- RuCo2NiSi8 in C2/m, +0.5% biaxial strain in the (010) plane: DFT (PBEsol) (remark: doubtful: the average over energy may be far from the value at the Fermi level itself, and can even change the other way) electronic DOS in a window of about ±0.4 eV centered on the Fermi energy 0.373 states/eV per atom
- RuV₃O₈ in Cmmm, orthorhombic, -1.5% uniaxial strain along [001]: DFT (PBE) (remark: doubtful) electronic DOS in a window of about ±0.4 eV centered on the Fermi energy 0.539 states/eV per atom, degree of spin polarisation around EF 40.77 %, maximum local spin moment 0.552 Bohr magnetons, energy difference ΔE with respect to the unstrained lattice 1.635 meV/atom, uniaxial stress (tension positive) -3.386 GPa
- Nb₂WMoO₈ in Pmmm, orthorhombic: DFT (PBE) electronic DOS in a window of about ±0.4 eV centered on the Fermi energy 0.461 states/eV per atom
- VAsCl in Amm2, orthorhombic, -3% biaxial strain in the (100) plane: rVV10 electronic DOS in a window of about ±0.4 eV centered on the Fermi energy 0.605 states/eV per atom, degree of spin polarisation around EF 4.19 %
- Hf₃ZrNb₂N₆ in P3m1, trigonal, +2.4% biaxial strain in the (0001) plane: DFT (PBE) electronic DOS in a window of about ±0.4 eV centered on the Fermi energy 0.405 states/eV per atom, mean in-plane stress σ∥ (positive = tensile) 9.179 GPa
- hexagonal Laves phase NbFe₂, -4.5% biaxial strain in the (0001) plane, other dimensions held: DFT (PBE) (remark: doubtful) electronic DOS in a window of about ±0.4 eV centered on the Fermi energy 1.184 states/eV per atom, degree of spin polarisation around EF 4.98 %, maximum local spin moment 0.577 Bohr magnetons
- WPdSi in Cm, monoclinic: revTPSS electronic DOS in a window of about ±0.4 eV centered on the Fermi energy 0.557 states/eV per atom
- T2-Mo₅B₂Si, at 10 GPa: vdW-DF2 electronic DOS in a window of about ±0.4 eV centered on the Fermi energy 0.616 states/eV per atom
- Ti₂MgS₄ in Fd3̄m, cubic, at 9 GPa: DFT (PBEsol) electronic DOS in a window of about ±0.4 eV centered on the Fermi energy 0.632 states/eV per atom
- zirconium monogermanide in Cmcm, orthorhombic: DFT (PBEsol) electronic DOS in a window of about ±0.4 eV centered on the Fermi energy 0.413 states/eV per atom
- Ge₆SiC₅ in Cm, monoclinic: WC electronic DOS in a window of about ±0.4 eV centered on the Fermi energy 0.200 states/eV per atom
- L12 triiron aluminide in Pm3̄m, cubic, spins alternating (111) planes: AM05 electronic DOS in a window of about ±0.4 eV centered on the Fermi energy 1.251 states/eV per atom, maximum local spin moment 1.617 Bohr magnetons [expt.: Fe3Al (Fm-3m): ordered moment = 2.18 μB (for Fe)]
- Fe9Pt2Ni in P4/mmm: DFT (PBE) (remark: doubtful) electronic DOS in a window of about ±0.4 eV centered on the Fermi energy 0.939 states/eV per atom
- WTi₂VO₈ in C2/m, monoclinic, +0.5% biaxial strain in the (010) plane: PW91 electronic DOS in a window of about ±0.4 eV centered on the Fermi energy 0.501 states/eV per atom, degree of spin polarisation around EF 45.07 %, maximum local spin moment 1.753 Bohr magnetons
- SnSi7C5Ge3 in Pm, -0.75% biaxial strain in the (010) plane: DFT (PBEsol) electronic DOS in a window of about ±0.4 eV centered on the Fermi energy 0.203 states/eV per atom, energy difference ΔE with respect to the unstrained lattice 1.385 meV/atom, mean in-plane stress σ∥ (positive = tensile) -2.102 GPa
- Co9S8 in Fm-3m, -1.5% biaxial strain in the (110) plane: DFT (PBEsol) electronic DOS in a window of about ±0.4 eV centered on the Fermi energy 0.385 states/eV per atom, energy difference ΔE with respect to the unstrained lattice 5.219 meV/atom, mean in-plane stress σ∥ (positive = tensile) -4.216 GPa
- SnPt₃SSe₇ in Pm, monoclinic: DFT (PBE) electronic DOS in a window of about ±0.4 eV centered on the Fermi energy 0.196 states/eV per atom
- LiFeNbO₄ in Imma, orthorhombic: r2SCAN meta-GGA electronic DOS in a window of about ±0.4 eV centered on the Fermi energy 0.234 states/eV per atom, degree of spin polarisation around EF -86.54 %, maximum local spin moment 3.739 Bohr magnetons
- In₂Ga₃AuAs₆ in P3m1, trigonal: PBE+D3(BJ) electronic DOS in a window of about ±0.4 eV centered on the Fermi energy 0.255 states/eV per atom
- WMoIrO₉ in P4mm, tetragonal: DFT (PBEsol) electronic DOS in a window of about ±0.4 eV centered on the Fermi energy 0.320 states/eV per atom
- Cr₃P in I4̄2m, tetragonal, -3% biaxial strain in the (110) plane: DFT (PBE) electronic DOS in a window of about ±0.4 eV centered on the Fermi energy 0.975 states/eV per atom, mean in-plane stress σ∥ (positive = tensile) -15.96 GPa
- Ti3Ta3Al2C4 in P-3m1, +3% shear strain between [1-100] and [0001]: r2SCAN meta-GGA electronic DOS in a window of about ±0.4 eV centered on the Fermi energy 0.293 states/eV per atom
- Ba3Ru2SnO9 in Cmmm: r2SCAN meta-GGA electronic DOS in a window of about ±0.4 eV centered on the Fermi energy 0.207 states/eV per atom, degree of spin polarisation around EF -61.07 %, maximum local spin moment 1.214 Bohr magnetons
- Ta₄WTiC₆ in C2/m, monoclinic, -2.4% biaxial strain in the (100) plane: DFT (PBE) electronic DOS in a window of about ±0.4 eV centered on the Fermi energy 0.326 states/eV per atom, energy difference ΔE with respect to the unstrained lattice 24.84 meV/atom, mean in-plane stress σ∥ (positive = tensile) -15.61 GPa
- Ag₃CdNiSe₄ in P4̄3m, cubic, spins alternating (001) planes: DFT (PBE) electronic DOS in a window of about ±0.4 eV centered on the Fermi energy 0.745 states/eV per atom, maximum local spin moment 0.601 Bohr magnetons
- TaNb₃S₈ in P3m1, trigonal: PBE+D3(BJ) (remark: doubtful) electronic DOS in a window of about ±0.4 eV centered on the Fermi energy 0.673 states/eV per atom
- Cr₃Te₄ in C2/m, monoclinic, no spin: DFT (PBE) electronic DOS in a window of about ±0.4 eV centered on the Fermi energy 1.063 states/eV per atom
- W₂TiRuO₈ in Pm, monoclinic, +0.5% biaxial strain in the (001) plane: r2SCAN meta-GGA electronic DOS in a window of about ±0.4 eV centered on the Fermi energy 0.373 states/eV per atom
- CoPtNi₄Cu₂ in P3m1, trigonal, at 7.5 GPa: DFT (PBE) electronic DOS in a window of about ±0.4 eV centered on the Fermi energy 1.159 states/eV per atom, degree of spin polarisation around EF -62.09 %, maximum local spin moment 1.757 Bohr magnetons
- Ga3B3N4P2 in P3m1: optB88-vdW electronic DOS in a window of about ±0.4 eV centered on the Fermi energy 0.228 states/eV per atom
- CrMnV2O8 in C2/m, -0.5% biaxial strain in the (001) plane: DFT-LDA electronic DOS in a window of about ±0.4 eV centered on the Fermi energy 0.340 states/eV per atom, degree of spin polarisation around EF 35.05 %, maximum local spin moment 3.344 Bohr magnetons, energy difference ΔE with respect to the unstrained lattice 0.521 meV/atom, mean in-plane stress σ∥ (positive = tensile) -1.215 GPa
- Hf₂ZrNbO₈ in Pmm2, orthorhombic: rSCAN (remark: doubtful) electronic DOS in a window of about ±0.4 eV centered on the Fermi energy 0.257 states/eV per atom